DFT results

| Formula | Space group | Case | measured | Theory | Result |
|---|---|---|---|---|---|
| MnSiO₃ clinopyroxene | - | - | - | B3LYP | elastic stiffness c33 273 GPa; elastic stiffness c44 60.0 GPa; elastic stiffness c66 33.0 GPa |
| tetragonal CuLaOSe | P4/nmm, tetragonal | - | volume = 18.19 Å³/atom (diffraction) | SCAN | mean atomic volume 18 A^3/atom |
| monoclinic BaKB₅O₉ | P2₁/c, monoclinic | - | - | r2SCAN+D4 | calculated band gap 5.7 eV |
| hexagonal CdS | - | - | C33 = 93.6 GPa, C44 = 14.7 GPa (hexagonal, single crystal, 293 K, ultrasonic), C66 = 16.3 GPa (300 K) | RPBE | elastic stiffness c33 78.4 GPa; elastic stiffness c44 15.1 GPa; elastic stiffness c66 16.7 GPa |
| rhombohedral perovskite AlLaO₃ | - | - | C33 = 411 GPa (Brillouin scattering and ultrasound), C44 = 121 GPa (Brillouin scattering and ultrasound), C66 = 93 GPa (Brillouin scattering and ultrasound) | rVV10 | elastic stiffness c33 365 GPa; elastic stiffness c44 109 GPa; elastic stiffness c66 94.6 GPa |
| X2-Y2SiO5 | C2/c | - | formation enthalpy = -2868 kJ/mol (high-temperature drop solution calorimetry) | revPBE+D3 | formation energy -3.4 eV/atom |
| seligmannite (CuPbAsS₃) | - | - | band gap = 1.33 eV (295 K) | BLYP | calculated band gap 0.8 eV |
| Pd2HfIn | Fm-3m | - | - | LAK | formation energy -0.6 eV/atom |
| δ-TiN | - | - | formation enthalpy = -1.742 eV/atom (B1, 298 K) | OFR2 | formation energy -1.9 eV/atom |
| α-NiS | P63/mmc | - | formation enthalpy = -92.8 kJ/mol (NiAs type, 298 K) | DFT-r2SCAN | formation energy -0.5 eV/atom |
| YAl2 | Fd-3m | - | C11 = 171 GPa | r2SCAN+D3 | shear modulus of a randomly oriented polycrystal 71.5 GPa; orientation-averaged Young's modulus 169 GPa; Poisson's ratio (polycrystalline average) 0.181; elastic stiffness c11 196 GPa; elastic stiffness c12 34.2 GPa; elastic stiffness c13 34.2 GPa |
| monoclinic sodium cadmium tin sulfide (Na₂CdSnS₄) | C2, monoclinic | after r2SCAN+rVV10 structural relaxation | - | r2SCAN0 | calculated smallest direct gap 3.92 eV |
| B1 BaO | - | - | shear modulus = 36.7 GPa, Poisson's ratio = 0.287 (rock salt, 296 K, adiabatic, Hill average of single-crystal constants, ultrasonic pulse), C11 = 126 GPa, C12 = 48.1 GPa (single crystal, 293 K, ultrasonic) | BLYP | shear modulus of a randomly oriented polycrystal 34.2 GPa; orientation-averaged Young's modulus 87.2 GPa; Poisson's ratio (polycrystalline average) 0.274; elastic stiffness c11 104 GPa; elastic stiffness c12 44.2 GPa; elastic stiffness c13 44.2 GPa |
| A15 Cr₃Si | - | - | a = 4.56 Å | rev-vdW-DF2 | lattice parameter along the a axis 4.492 Å |
| rock-salt BaS | - | - | band gap = 3.81 eV (NaCl type, single crystal, 2 K, indirect, X conduction band to Gamma valence band) | MS2 | calculated band gap 2.5 eV |
| orthorhombic barium magnesium fluoride (BaMgF₄) | Cmc2₁, orthorhombic | - | - | optB88-vdW | formation energy -4.0 eV/atom |